Calculated properties

As measured, Cd0.5Zn0.5S0.5Se0.5 (wurtzite, P63mc) has a band gap of 2.43 eV (film, 300 K, optical transmission). With DFT-PBE, we obtain for CdZnSSe in P3m1 a calculated smallest direct gap of 1.227 eV.
Calculations on the (11-20) surface of LaY4N5 in R-3m (3.5 Å film) with HSE06+D3(BJ)-ATM yield a calculated smallest direct gap of 1.442 eV.